With optB86b-vdW+U, we obtain for the (100) surface of TiNbO4 [Cmmm] (13.2 Å film) a calculated electronic band gap of 0.0 eV.

With HSEsol, we obtain for Ge2BiSbSe5 [Cm, No. 8] a calculated electronic band gap of 0.6 eV.

With LAK, we obtain for Ag6TlKSe4 [Cm, No. 8] a calculated electronic band gap of 1.0 eV.

Calculations on Ga3InAl2P6 [Cm, No. 8] with DFT (PBEsol) yield a calculated electronic band gap of 0.5 eV.

Calculations on the (110) zinc-blende Si0.5Ge0.5 surface (9.9 Å film with H-terminated surfaces) with PBE0@PBE yield a calculated electronic band gap of 2.4 eV. Experimentally, Si0.5Ge0.5 (alloy, amorphous) has an optical gap of 1.43 eV (film, hydrogenated a-Si,Ge:H, about 50 at.% Ge, magnetron sputtered, Tauc plot).

With DFT (PBE), we obtain for ScInN2 [P4/mmm] a calculated electronic band gap of 0.7 eV.

Calculations on the (001) fcc metallic silver surface (d_slab = 8.2 Å) with SCC-DFTB (tight binding) yield a calculated electronic band gap of 0.0 eV. When bulk Ag (Fm-3m) is measured, the band gap is 0 eV (a metal, no gap).

Calculations on the (0001) corundum-type diindium trioxide surface (d_slab = 12.1 Å) with HSE06@PBE yield a calculated electronic band gap of 2.7 eV. When bulk In2O3 (corundum (α), R-3c) is measured, the optical gap is 3.7 eV.

With HSE06@PBE, we obtain for CsNaBeF4 [P63] a calculated electronic band gap of 8.5 eV.

With HSE06@PBE, we obtain for the (010) ordered Ge0.5Si0.5O2 surface [P21/c, No. 14] (d_slab = 4.3 Å) a calculated electronic band gap of 5.0 eV.

With DFT-LDA, we obtain for the (100) orthorhombic molybdenum digermanide surface (d_slab = 9.5 Å) a calculated electronic band gap of 0.0 eV. As measured, bulk MoGe2 (phase not stated) has a band gap of 0 eV (metallic, no gap).

With HSE06@PBE, we obtain for a freestanding sheet of SnPbO2 [P4/nmm, No. 129] (thickness of 5 layers) a calculated electronic band gap of 1.3 eV.